First-principles data

GGA-PBEsol run on La2BCl (R-3m) (remark: without LO-TO splitting) finished: ω_max(Γ) = 385 cm-1
HSE06 run on Cd3Sc3Sb3SeS2 (Cm) finished: computed band gap E_g = 1.22 eV
HISS run on V2MoCr (Fm-3m) finished: density of states within about 0.2 eV of the Fermi energy = 0.639 states/eV per atom, mean Fermi velocity ⟨v_F⟩ = 6.222 10⁵ m/s
GGA-PBEsol run on CaMgSi2Al (I-4m2), on the lattice of CaMgGa2Al finished: ρ × λ parallel to the c axis = 8.627 10⁻¹⁶ Ω m²
GGA-PBEsol run on Ba3Sr3S2Se4 (C2) finished: bulk modulus = 44 GPa
r²SCAN run on Ca3La2 (R-3m), at 2 GPa finished: volume per atom = 37.5 A^3/atom
SOGGA run on LaAuAl3 (I4mm) finished: density of states within about 0.2 eV of the Fermi energy = 0.247 states/eV per atom, direction-averaged ω_p = 4.137 eV, unscreened plasma energy in the basal plane = 4.246 eV, Drude plasma energy ħω_p along the c axis = 3.908 eV, directionally averaged resistivity–mean free path product = 21.90 10⁻¹⁶ Ω m², (ρλ)_ab = 21.37 10⁻¹⁶ Ω m²
GGA-PBEsol run on Cu2CdSiSSe3 (Cm), -0.8% uniaxial strain along [100] finished: volume per atom = 21.0 A^3/atom
r2SCAN+rVV10 run on aluminum monoxycarbide (R-3m) finished: volume per atom = 9.9 A^3/atom
GGA-PBEsol run on RbTl2NbSe4 (I-42m) finished: volume per atom = 31.2 A^3/atom
HSE06 run on SnGe2Si5 (P-42m), -1% uniaxial strain along [001] finished: computed band gap E_g = 0.63 eV
HSE06 run on CaMg3Rh4N4 (I4/mmm) finished: polycrystalline P-wave velocity = 6.069 km/s, aggregate shear-wave velocity V_S = 3.272 km/s, Debye temperature from elastic constants = 459.8 K
MVS run on Au2HgCl2Br2 (C2) finished: hole effective mass m_h* harmonically averaged over directions = 1.561 m₀
rVV10 run on Se5S3 (P1) finished: volume per atom = 27.6 A^3/atom
HISS run on ScGeSb (P4/nmm) finished: volume per atom = 21.1 A^3/atom
HSE06 run on NiPt3Cu8 (P-3m1) finished: ΔE_f = -0.11 eV/atom
r2SCAN+rVV10 run on V5Ni (P2/m), +1% biaxial strain in the (001) plane finished: density of states within about 0.2 eV of the Fermi energy = 1.185 states/eV per atom, elastic strain energy = 2.111 meV atom⁻¹, direction-averaged in-plane stress σ_ip (positive for tension) = 2.454 GPa
HSE06 run on PbZn3Te2Se2 (Cmm2) finished: volume per atom = 28.6 A^3/atom
HSE06+BSE run on β-silicon nitride (P63/m) finished: E_B of the lowest-lying direct exciton = 0.484 eV, refractive index at λ = 589 nm from the Bethe–Salpeter equation = 2.089; vs observed: refractive index 2.05 (β, at 589 nm, least principal value, depends strongly on additives or impurities); Si3N4 (γ (spinel type), Fd-3m): exciton binding energy 0.6 eV
SevenNet-0 (machine-learned potential) run on Ag2GeSeTe (P21/m) finished: lowest zone-centre optic mode frequency (negative when imaginary) = 24.39 cm-1
rMS-RPBEl run on RbRuO3 (R-3m) (remark: doubtful: it includes the strain energy of another functional's geometry) finished: ΔE_f = -1.02 eV/atom
GGA-PBEsol run on AgNa2YCl6 (R3) finished: static dielectric constant ε_0 = 7.8
GGA-PBEsol run on Ag8SeF6 (R-3) finished: stiffness matrix element C33 = 98.43 GPa, stiffness matrix element C44 = 22.82 GPa, VRH Poisson's ratio = 0.378, polycrystalline P-wave velocity = 2.658 km/s, aggregate shear-wave velocity V_S = 1.176 km/s, Debye temperature from elastic constants = 159.9 K
N12 run on Mg2CdZn3S6 (P3m1) finished: volume per atom = 16.7 A^3/atom
HSE06 run on LaCuZn2 (R3m), on the lattice of LaPtZn2 finished: density of states within about 0.2 eV of the Fermi energy = 0.672 states/eV per atom, mean Fermi velocity ⟨v_F⟩ = 3.958 10⁵ m/s
MACE-MPA-0 (machine-learned potential) run on Sr2ZnO2Br2 (C2/m) (remark: without LO-TO splitting) finished: ω_max(Γ) = 659 cm-1
rVV10 run on InGa7Se6S2 (P3m1), at 1 GPa finished: computed lowest direct band-gap energy E_dir = 0.312 eV
r2SCAN+D3(BJ) run on iron(II) sulfide (P4/nmm), -2% uniaxial strain along [100] finished: volume per atom = 15.7 A^3/atom; vs observed: unstrained FeS (P4/nmm): volume 17.03 Å³/atom (298 K, diffraction)
PET-OMat-S (machine-learned potential) run on TaW2Mo5 (I4/mmm) finished: lowest zone-centre optic mode frequency (negative when imaginary) = 126.4 cm-1
PET-OMat-S (machine-learned potential) run on Nb2Mo4RhPt (Pmmm) finished: bulk modulus = 229 GPa
rVV10 run on CaMgPCl (R-3m) finished: volume per atom = 23.7 A^3/atom
HSE06 run on Zn2Ga3AlO8 (R-3m) finished: computed band gap E_g = 4.74 eV